First-principles data

LiAgCSe3 [Cc], at 6 GPa
functional: GLLB-SC
calculated band-gap energy: 1.25 eV

orthorhombic VW [Cmmm, orthorhombic]
functional: PBE
electronic DOS in a window of about ±0.2 eV centered on the Fermi energy: 0.912 states/eV per atom
mean Fermi speed: 4.882 10⁵ m/s

tetragonal Ti2AlCu [P4mm, tetragonal]
functional: PBEsol
ab-plane ρ × λ: 9.747 10⁻¹⁶ Ω m²
ρλ along the c-axis: 20.43 10⁻¹⁶ Ω m²

monoclinic Ga3AlN2AsP [Cm, monoclinic], +1.5% (010) biaxial strain
functional: vdW-DF-cx
calculated band-gap energy: 0.00 eV

trigonal cadmium metaarsenate [P-31m, trigonal]
functional: LDA
calculated minimum direct band gap: 2.143 eV

Cd3Al [I4/mmm], at 8 GPa
functional: PET-OMat-S (machine-learned potential)
volume per atom: 18.9 A^3/atom

monoclinic MnPdOSe [Cm, monoclinic]
functional: LDA
net magnetization: 0.00 Bohr magnetons per atom

rhombohedral ordered Sc0.5In0.5N [R-3m, rhombohedral], uniaxial strain ε = +1.5% along [0001]
functional: HSEsol+SOC
calculated band-gap energy: 2.84 eV

aluminium nitride, +1% (10-10) biaxial strain, out-of-plane dimension fixed
functional: PW91
calculated band-gap energy: 3.92 eV
experiment: unstrained AlN (2H wurtzite, P63mc): band gap 6.3 eV (direct)

tetragonal lutetium orthotantalate [P-4m2, tetragonal], under an applied pressure of 5 GPa
functional: PBE
volumetric change: -2.740 %

rhombohedral ordered Mg0.5Zn0.5Se [R-3m, rhombohedral], [0001] axis strained by +2%, remaining dimensions unchanged
functional: HSE06@PBE
calculated band-gap energy: 1.01 eV

monoclinic ordered SnS1.25Se0.75 [Cm, monoclinic], -2% (001) biaxial strain
functional: LDA
electron band mass: 0.34 m_0

α-lithium hexahydroaluminate
functional: PBEsol
harmonic mean of the directional hole effective masses: 1.001 m_0

rhombohedral ordered In0.2Al0.8P [R3m, rhombohedral], uniaxial strain ε = -3% along [0001]
functional: PBE
cell parameter a: 3.980 Å
cell length c: 47.05 Å
ρ: 2.914 g/cm3
mean nearest-neighbour (NN) spacing: 2.366 Å
shortest center-to-vertex distance in the Al coordination polyhedron: 2.332 Å
longest Al bond length in the first coordination shell: 2.405 Å

trigonal LiCrPBr [P3m1, trigonal], +1.5% (0001) biaxial strain
functional: PBEsol
maximum atom-resolved spin moment: 2.943 μB
E_strained − E_unstrained: 2.899 meV per atom
direction-averaged in-plane stress σip (positive for tension): 1.828 GPa

CaRu2PAs [I4mm]
functional: MACE-MPA-0 (machine-learned potential)
Hill-averaged shear modulus GH: 50.39 GPa
Hill Young's modulus EH: 128.4 GPa
elastic tensor component C11: 213.3 GPa
elastic tensor component C12: 68.87 GPa
elastic tensor component C13: 50.34 GPa
elastic tensor component C33: 122.5 GPa

monoclinic Pb3Sn2Se5 [C2/m, monoclinic]
functional: SCAN
formation energy from the elements: -0.51 eV per atom

wurtzite aluminium antimonide, -2.4% (0001) biaxial strain
functional: HSE06@PBE
calculated band-gap energy: 1.48 eV
experiment: unstrained AlSb (F-43m): band gap 1.6 eV

rhombohedral Co3NiCu [R3m, rhombohedral], uniaxial strain ε = -1.6% along [0001]
functional: PBEsol
remark: doubtful
mean ε_trans: 0.356 %

Mg2Cd2HgS5 [R3m]
functional: PBE+D3(BJ)
remark: doubtful: it includes the strain energy of another functional's geometry
formation energy from the elements: -0.91 eV per atom

tetragonal caesium lead iodide [I4/mcm, tetragonal]
functional: PBEsol
cell parameter a: 8.612 Å
cell length c: 12.69 Å
ρ: 5.086 g/cm3
mean nearest-neighbour (NN) spacing: 3.302 Å
shortest center-to-vertex distance in the I coordination polyhedron: 3.156 Å
longest I bond length in the first coordination shell: 3.173 Å

orthorhombic W2NbC3 [Immm, orthorhombic]
functional: PBE
volume per atom: 10.7 A^3/atom

monoclinic ordered W0.5Mo0.5O2 [Cm, monoclinic], under an applied pressure of 1.5 GPa
functional: PBE+D3(BJ)
volume per atom: 11.2 A^3/atom

α-Ga2O3 [R-3c], +1.6% biaxial strain in the (0001) plane
functional: r²SCAN+D3(BJ)
electron band mass: 0.24 m_0
experiment: Ga2O3 (alpha (corundum, rhombohedral), R-3c): electron mass 0.316 m_e (film, along c, infrared ellipsometry)